## RbK5Cl6 (C2/m)
PBE0 results
theoretical band-gap energy: 7.2 eV

## ZrSiTe (P4/nmm, tetragonal)
PET-OMat-S (machine-learned potential) results
atomic volume: 23 Å3/atom
measured: volume = 21.58 Å³/atom (diffraction)

## rock-salt HfN (Fm-3m)
revPBE results
remark: without LO-TO splitting
ω$_{max}$(Γ): 469 cm⁻¹

## ordered Ge$_{0.25}$Si$_{0.75}$C (P3m1, trigonal), at 10 GPa
revPBE results
effective mass of electrons: 0.48 m_e

## Cd6STe5 (Cm)
PBE results
effective mass of electrons: 0.06 m_e

## ordered Si$_{3.5}$Ge$_{1.5}$C$_{2}$ (R3m, rhombohedral), at 1 GPa
LDA results
mean density of states in a window of roughly ±0.4 eV centred on E$_{F}$: 0.239 states/eV per atom

## h-BN (P6$_{3}$/mmc, hexagonal), (0001) in-plane biaxial strain of +1%, no out-of-plane cell relaxation
HSE06@PBE results
theoretical lowest direct band-gap energy E$_{dir}$: 4.717 eV
measured: BN (hexagonal (layered), P63/mmc): smallest direct gap = 6.42 eV (film, 300 K, photocurrent excitation spectroscopy)

## In$_{4}$PAs$_{2}$Sb (Amm2, orthorhombic), uniaxial strain ∥ [010]: -0.8%
MACE-MPA-0 (machine-learned potential) results
ΔE vs. the undeformed cell: 0.319 meV/atom
axial stress under uniaxial loading (tensile positive): -0.423 GPa

## ordered In0.25Ga0.25Al0.5N (Cm)
PBE results
atomic volume: 12 Å3/atom

## KTaO$_{2}$S (P4mm, tetragonal)
PET-OMat-S (machine-learned potential) results
atomic volume: 19 Å3/atom

## TiPdSi2 (Pmn21)
PBE results
cell parameter a: 3.916 Å
unit cell dimension b: 5.873 Å
c-axis length: 5.083 Å
mass per unit volume: 5.980 g/cm³
mean nearest-neighbour (NN) spacing: 2.549 Å
shortest bond length from Ti to its first coordination sphere: 2.608 Å

## ordered Si$_{0.5}$Ge$_{0.5}$ (Pmma, orthorhombic), under biaxial strain of -2% in the (100) plane
Tersoff (force field) results
atomic volume: 21 Å3/atom